DFT results

[rev-vdW-DF2] Au2 Cu2 Sb1 Sn1 (R3m): theoretical E_gap = 0.00 eV
[DFT-HSE06] Al1 Ga1 Ge2 Ta8 (P422), -2.4% biaxial strain in the (001) plane: theoretical E_gap = 0.00 eV
[GW (G0W0@r2SCAN)] Ga2 Se1 Te2 (Cc), -0.5% biaxial strain in the (010) plane: theoretical E_gap = 2.19 eV; vs experimental value: unstrained Ga2 Se1 Te2 (defect zincblende with ordered vacancy planes, F-43m): band gap 1.22 eV (optical transmission and reflectance)
[DFT-HSE06] K4 Pt2 S3 Se1 (C2): theoretical E_gap = 2.25 eV
[DFT-HSE06] Li2 N2 Ti1 (P3̄m1): theoretical E_gap = 1.90 eV
[DFT-PBEsol] Ag2 Cu2 In2 Ti1 Zr1 (P4̄m2): theoretical E_gap = 0.00 eV
[DFT-PBEsol] In2 Se4 Zn1 (P4̄2m), +2% biaxial strain in the (001) plane, other dimensions held: theoretical E_gap = 0.80 eV; vs experimental value: unstrained In2 Se4 Zn1 (phase not stated): band gap 1.82 eV (single crystal, photoelectric measurements)
[DD-RSH-CAM] In1 O4 Ta1 (Cmmm), +1.5% biaxial strain in the (001) plane: theoretical E_gap = 4.99 eV
[DFT-PBEsol] YAlO3 (R-3c): theoretical E_gap = 5.04 eV
[DD-PBE0] ZnC₄H₄SeS₃ (P1): theoretical E_gap = 3.94 eV
[HSE06+D3(BJ)] Al4SeS3 (Cm), on the lattice of Ga4SeS3: theoretical E_gap = 1.72 eV
[v2-sregTM] As1 Ca4 O1 Sb1 (I4mm): theoretical E_gap = 1.30 eV
[DFT-HSE06] YTaN2O (Ima2): theoretical E_gap = 1.92 eV; vs experimental value: YTaN2O (alloy, Pnma): band gap 2.1 eV (diffuse reflectance)
[WC] B27 TiSi, +1.6% biaxial strain in the (100) plane: theoretical E_gap = 0.00 eV; vs experimental value: unstrained TiSi (Pnma): band gap 0 eV (metallic, no gap)
[optB88-vdW] Sn4Se3Te (R-3m): theoretical E_gap = 0.00 eV
[vdW-DF-cx] Al2 Ga1 N3 (P3m1), -2% biaxial strain in the (0001) plane: theoretical E_gap = 2.90 eV; vs experimental value: Al2 Ga1 N3 (alloy, P63mc): band gap 4.87 eV (film, optical transmittance and reflectance)